Simulation summary

NbO₄V [Cmmm] (+2.25% equibiaxial strain in (001), other strain components zero) was studied in PBEsol (remark: not the ground state), where its magnetic moment equals 0.0 μB/atom.

Experiment gives FeLaO3 (orthorhombic perovskite, Pnma) a saturation moment per atom of 0.0088 μB (single crystal, in a saturating field, weak ferromagnetic moment of canted antiferromagnet, bulk). cubic FeLaO₃ [Pm3̄m] was studied in r2SCAN, where its magnetic moment equals 0.8 μB/atom.

GdIn₄Mg₈ [C2/m] was studied in PBE+U, where its magnetic moment equals 0.0 μB/atom.

Measurements on unstrained Fe0.5Ni0.5 (alloy, Fm-3m) find a saturation moment per atom of 1.69 μB (experimental value quoted from Swartzendruber et al.). Within PBEsol, L10 FeNi (ε_biax = +1% in the (001) plane) is found to have a magnetic moment of 1.6 μB/atom.

Mn2FeCo [Pmmm] (+0.5% biaxial strain in the (001) plane) was studied in PBE, where its magnetic moment equals 1.6 μB/atom.

Within LDA+U, Ba2FeNbO6 [P4/mmm] (-3% biaxial strain in the (001) plane) (remark: not the ground state) is found to have a magnetic moment of 0.5 μB/atom.

Within PBE0, O₄SeV [P2₁/c] (ferromagnetic (010) planes stacked antiferromagnetically) is found to have a magnetic moment of 0.0 μB/atom.

Within RPBE, CoCr₄CuO₈ [F4̄3m] (at the lattice parameters of CoCuRh₄O₈) is found to have a magnetic moment of 1.0 μB/atom.

Within r2SCAN+rVV10, Bi2RuFeO6 [C2/m] (at 3 GPa) is found to have a magnetic moment of 0.6 μB/atom.

CuGaInO₄ [R3m] was studied in rVV10, where its magnetic moment equals 0.1 μB/atom.

Within PBEsol, CoIr [R3̄m] (ε_biax = -1% in the (0001) plane) is found to have a magnetic moment of 0.0 μB/atom.

ordered Ni₃Ga₀.₅Al₀.₅ [P4/mmm] was studied in AM05, where its magnetic moment equals 0.1 μB/atom.

AlGd₃Ni₈ [P6₃/mmc] was studied in PBE+U, where its magnetic moment equals 1.8 μB/atom.

FNaO₁₅V₆ [Amm2] was studied in PBE+U, where its magnetic moment equals 0.0 μB/atom.

FeHfO₆Sr₂ [Fm3̄m] (ε_biax = +1.6% in the (001) plane) was studied in TPSS, where its magnetic moment equals 0.2 μB/atom.

Ni3Au3InSn [Pmm2] was studied in PBEsol, where its magnetic moment equals 0.1 μB/atom.

As measured, unstrained FeNi2 (alloy, Fm-3m) has a saturation moment per atom of 1.444 μB (2 K, SQUID). Within PBEsol, FeNi2 [I4/mmm] (+2.4% biaxial strain in the (001) plane, other dimensions held) is found to have a magnetic moment of 1.3 μB/atom.

Within r2SCAN+rVV10, thiospinel Cr₂MgS₄ (at 5 GPa) is found to have a magnetic moment of 0.9 μB/atom.

Within SCAN, Co₂Fe₂NiPt [P4mm] is found to have a magnetic moment of 1.8 μB/atom.

GeNi₂ZnZr₂ [Amm2] (-2% strain applied along the [010] axis) was studied in PBEsol, where its magnetic moment equals 0.0 μB/atom.

Within r2SCAN, Mo₂ReS₈Ti [P3m1] (ε_biax = +3% in the (0001) plane) is found to have a magnetic moment of 0.1 μB/atom.

Ca₂Mn₂O₅ [Pbam] was studied in r2SCAN (remark: not the ground state), where its magnetic moment equals 0.9 μB/atom.

A 2D form of Mn₂SbTe₅V (in-plane εxx = εyy = +1%) was studied in PBE, where its magnetic moment equals 1.3 μB/atom.

Co₂Fe₅Ni₂Pd [P4/mmm] (at 6 GPa) was studied in PBE, where its magnetic moment equals 1.9 μB/atom.

Within optB86b-vdW, HfVO4 [Pmc21] is found to have a magnetic moment of 0.2 μB/atom.

Within r2SCAN, Ba₆CoO₁₂Ru₂ [Cm] is found to have a magnetic moment of 0.1 μB/atom.

When Fe3Sn (P63/mmc) is measured, the saturation moment per atom is 1.7 μB (single crystal, 2 K, SQUID magnetometry). Within PBE, hexagonal Fe₃Sn (ferromagnetic configuration) is found to have a magnetic moment of 1.7 μB/atom.

Within PBEsol, Fe5Co3 [Im-3m] is found to have a magnetic moment of 2.3 μB/atom.

Within LDA, CoO₄Sb [I4̄m2] (remark: doubtful) is found to have a magnetic moment of 0.1 μB/atom.

Zr2CrB2 [P4/mbm] was studied in PBE (remark: not the ground state), where its magnetic moment equals 0.2 μB/atom.

CuZr [Pm-3m] (+1.5% biaxial strain in the (111) plane) was studied in LDA (VWN), where its magnetic moment equals 0.0 μB/atom.

Within PBE, AgCu2Co [P-6m2] (on the lattice of AgCu2Al) is found to have a magnetic moment of 0.4 μB/atom.